Crystal	Space group	System	Functional	Volume [Å³/atom]	experimental value
CsKHgSe2	I-4m2, #119	-	MS1	36.0	-
SrAg4Zn	P-6m2, #187	-	r2SCAN meta-GGA	21.1	-
In2Ga3As4Sb	R3m, #160	-	r²SCAN+SOC	26.3	-
NbPt2	Immm, #71	-	r2SCAN meta-GGA	15.8	volume = 15.60 Å³/atom (diffraction)
Ag2CuRu	P4mm, #99	-	SCAN+rVV10	14.5	-
fluorite CaF2	-	+2% uniaxial strain along [110]	r²SCAN+D4	13.4	unstrained CaF2 (Fm-3m): volume = 13.59 Å³/atom (diffraction)
Sr3GeO4	Amm2, #38	-	r2SCAN meta-GGA	16.4	-
Ba2YO3F	P4/nmm, #129	-	r2SCAN meta-GGA	18.6	-
F	R-3m	at 1 GPa	vdW-DF-cx	14.7	-
Au5Sn	R32	at 15 GPa	PET-OMAD-S (machine-learned potential)	16.3	Au5Sn (R32) at ambient pressure: volume = 17.88 Å³/atom (diffraction)
Sn2Pb3Se2Te3	R3m, #160	-0.8% uniaxial strain along [1-100]	PBEsol0	30.2	-
Sc2PN	P4/mmm	at 3 GPa	MS-PBEl	15.2	-
Bi2Se2IBr	Pm, #6	+1.6% uniaxial strain along [001]	rVV10	34.4	-
MgGeO3 ilmenite	-	-1.5% biaxial strain in the (10-10) plane	MACE-MPA-0+D3(BJ) (machine-learned potential)	9.7	unstrained MgGeO3 (R-3): volume = 9.67 Å³/atom (diffraction)
K3TaS4	I-43m	-	HSE06 hybrid DFT	29.9	K3TaS4 (Pnma): volume = 29.71 Å³/atom (293 K, diffraction)
MgCd3S2Se2	R3m, #160	-	DFT (PBEsol)	25.9	-